Calculated properties

rock-salt InN
functional: PBE+D3(BJ)
atomic volume: 12.7 Å3/atom
measured: InN (P63mc): volume 15.39 Å³/atom (diffraction)

Bi2O3 (Fd-3m)
functional: rev-vdW-DF2
atomic volume: 17.8 Å3/atom
measured: Bi2O3 (P-421c): volume 16.91 Å³/atom (diffraction)

tetragonal NiPt2Os (P4/mmm)
functional: DFT-r2SCAN
atomic volume: 13.9 Å3/atom

hexagonal TiHfN2 (P-6m2)
functional: MACE-MPA-0 (machine-learned potential)
atomic volume: 10.6 Å3/atom

monoclinic ZrSi5N8 (Pm)
functional: DFT-PBE
atomic volume: 11.7 Å3/atom

In4Al2N3Sb3 (P3m1)
functional: PET-OMat-S (machine-learned potential)
atomic volume: 23.0 Å3/atom

trigonal Al2YScO6 (P-3m1)
functional: MACE-MPA-0 (machine-learned potential)
atomic volume: 11.3 Å3/atom

WP2 (C2/m), -1.6% uniaxial strain along [010]
functional: DFT-PBEsol
atomic volume: 14.3 Å3/atom
measured: unstrained WP2 (C2/m): volume 14.60 Å³/atom (diffraction)

tetragonal ZrHfO4 (P4/mmm)
functional: DFT-PBEsol
atomic volume: 10.7 Å3/atom

AgCrSSe (R3m), +1% uniaxial strain along [0001]
functional: PET-OMat-S (machine-learned potential)
atomic volume: 20.1 Å3/atom

orthorhombic WTiO5 (Pmn21)
functional: PET-OMat-S (machine-learned potential)
atomic volume: 13.6 Å3/atom

trigonal PtMnCs2I6 (P-3m1)
functional: PET-OMat-S (machine-learned potential)
atomic volume: 41.4 Å3/atom